Simulation summary

Q: What does r²SCAN give for Pb2SSe [R-3m] ((0001) biaxial strain, ε∥ = +1.5%, ε⊥ = 0) (remark: without LO-TO splitting)?
A: The highest-frequency Γ mode without LO–TO splitting is 183 1/cm.

Task: estimate the MACE-MPA-0 (machine-learned potential) result for Ba4Ti3O10 [Cmce] (uniaxially strained by -1.2% along [010]).
Answer: atomic volume 14.2 Å3/atom

Task: estimate the WC result for NiAs-type CrTe [P63/mmc] (+2% uniaxial strain along [11-20], other dimensions held).
Answer: magnetization M 1.98 μB per atom
As measured, unstrained CrTe (P63/mmc) has a saturation moment per atom of 1.2 μB.

Task: estimate the LDA result for TaRu [P4/mmm].
Answer: atomic volume 15.2 Å3/atom
Experimentally, TaRu (P4/mmm) has a volume of 15.96 Å³/atom (diffraction).

Q: What does LDA give for Ga3Al3AsSb5 [P3m1]?
A: The atomic volume is 27.4 Å3/atom.

Q: What does LDA give for In2Ga3N5 [R3m]?
A: The electron effective mass is 0.08 m_e.

Q: What does LDA give for SnZnSSe [P-6m2] (remark: doubtful: it includes the strain energy of another functional's geometry)?
A: The enthalpy of formation is -0.40 eV atom⁻¹.

Task: estimate the RPBE result for NaCl-type ErSb ((111) in-plane biaxial strain of -2%).
Answer: magnetization M 1.39 μB per atom

Task: estimate the optB86b-vdW result for CrB-type CuZr ((100) in-plane biaxial strain of -3%).
Answer: density of states N(E) averaged over approximately EF ± 0.2 eV 1.077 states/eV per atom and Fermi velocity averaged over the Fermi surface 2.427 10⁵ m/s

Q: What does PBE give for marcasite-type RuP2 [Pnnm]?
A: The atomic volume is 14.7 Å3/atom.
When it is measured, the volume is 14.42 Å³/atom (diffraction).

Task: estimate the PBE+U result for GdAg2Zn9 [P63/mmc].
Answer: largest atomic spin magnetic moment 6.960 μB

Q: What does LDA give for Pd?
A: The bulk modulus is 232 GPa.
Measurements on it find a bulk modulus of 180.8 GPa (fcc).

Q: What does PBE+D3(BJ) give for In2Ga3AuBi6 [P3m1]?
A: The density of states N(E) averaged over approximately EF ± 0.4 eV is 0.305 states/eV per atom.

Q: What does PBEsol give for Sr2GaAl2Ge [Pmm2] ((100) in-plane biaxial strain of +1.5%)?
A: The calculated E_gap is 0.00 eV.

Q: What does PBEsol give for Zn4ZrSb2As2 [P4/mmm] (+1.5% biaxial strain in the (001) plane)?
A: The atomic volume is 22.3 Å3/atom.

Q: What does rev-vdW-DF2 give for B2O3 [R-3c] (+3% biaxial strain in the (0001) plane, other dimensions held) (remark: doubtful)?
A: The mh* (harmonic average over directions) is 2.089 m_e.